Calculated properties

Q: What does HSE06@PBE give for alpha-cristobalite SiO$_{2}$ in P4$_{3}$2$_{1}$2?
A: The calculated energy band gap is 7.46 eV.
In experiments on SiO2 (quartz, P3121), the band gap is 9.0 eV (approximate).

Q: What does HSE06@PBE give for ordered Ge$_{0.5}$Si$_{0.5}$O$_{2}$ in C222$_{1}$?
A: The calculated energy band gap is 6.30 eV.

Task: estimate the PBE+D4 result for AuNa$_{2}$(101) in I4/mcm (8.8 Å thick).
Answer: calculated energy band gap 0.00 eV

Q: What does PBE0@PBE give for a nanosheet of orthorhombic GeS in Pnma (3L)?
A: The calculated energy band gap is 2.60 eV.
Measurements on GeS (Pnma) find a band gap of 1.6 eV (nanostructure, 60 layers, absorption edge).

Q: What does GGA-PBEsol give for NiSi(010) in Pmmn (8.2 Å thick)?
A: The calculated energy band gap is 0.00 eV.
Experiment gives bulk NiSi (Pnma) a band gap of 0 eV (a metal, no gap).

Q: What does GGA-PBEsol give for TaTiGe$_{2}$(010) in Amm2 (6.0 Å thick)?
A: The calculated energy band gap is 0.00 eV.

Task: estimate the PBE0@PBE result for the (11-20) surface of RbLaCl4 in R-3m (5.1 Å film) (remark: doubtful).
Answer: calculated energy band gap 8.69 eV

Task: estimate the HSE06@PBE result for AlN in F-43m.
Answer: calculated energy band gap 4.65 eV
In the lab, AlN (F-43m) shows a band gap of 5.34 eV (zinc blende, indirect).

Task: estimate the r²SCAN result for B1 BaSe(001) (6.7 Å thick).
Answer: calculated energy band gap 2.58 eV
In the lab, bulk BaSe (Fm-3m) shows a band gap of 3.7 eV.

Q: What does optB88-vdW give for RhLaGe$_{3}$(100) in I4mm (4.5 Å thick)?
A: The calculated energy band gap is 0.00 eV.
Experimentally, bulk RhLaGe3 (I4mm) has a band gap of 0 eV (a metal, no gap).

Task: estimate the GGA-PBE result for MgSrO$_{2}$ in Pnma.
Answer: calculated energy band gap 3.52 eV

Q: What does GGA-PBE give for Ga5P2As2Sb in I-4m2?
A: The calculated energy band gap is 0.51 eV.